Simulation summary

MgPd3 (space group Pmmn), at 6 GPa | DFT-PBEsol | volume per atom: 14 Å³ per atom
ZnSb2 (space group No. 164) | DFT-r2SCAN | volume per atom: 25 Å³ per atom
ZrCr2S4 (space group No. 12), ferromagnetic (100) planes stacked antiferromagnetically | DFT-PBEsol | volume per atom: 17 Å³ per atom
Y2Ni2Ga3 (space group C2/m) | DFT-PBEsol | volume per atom: 17 Å³ per atom
MgAl2Nb6C3 (space group Cc) | DFT-PBEsol | volume per atom: 15 Å³ per atom
BSiAsN4 (space group No. 146) | DFT-HSE06 | volume per atom: 13 Å³ per atom
A15 niobium stannide | DFT-PBEsol | volume per atom: 18 Å³ per atom; vs experimental value: volume = 18.33 Å³/atom (diffraction)
Pt5SSe4Te5 (space group P3m1) | r2SCAN+rVV10 | volume per atom: 22 Å³ per atom
VTiHf2O8 (space group No. 25), pressurized to 3 GPa | SevenNet-l3i5 (machine-learned potential) | volume per atom: 13 Å³ per atom
ordered In0.25Al0.75Sb0.75As0.25 (space group No. 156), +1% (11-20) biaxial strain | MS-B86bl | volume per atom: 30 Å³ per atom
Sr2Pd2GeSi (space group P4mm) | DFT-PBEsol | volume per atom: 23 Å³ per atom
InBa2P2 (space group No. 36), +1.5% (001) biaxial strain | DFT-r2SCAN | volume per atom: 33 Å³ per atom
Os3Cr (space group No. 59) | DFT-PBEsol | volume per atom: 13 Å³ per atom
ordered AlAs0.4Sb0.6 (space group No. 160) | DFT-PBEsol | volume per atom: 27 Å³ per atom
Pb2CdSnTe4 (space group Cccm), +0.8% uniaxial strain along [100] | DFT-PBEsol | volume per atom: 31 Å³ per atom
Bi2O2S (bismuth oxysulphide) (space group No. 58) | DFT-PBEsol | volume per atom: 17 Å³ per atom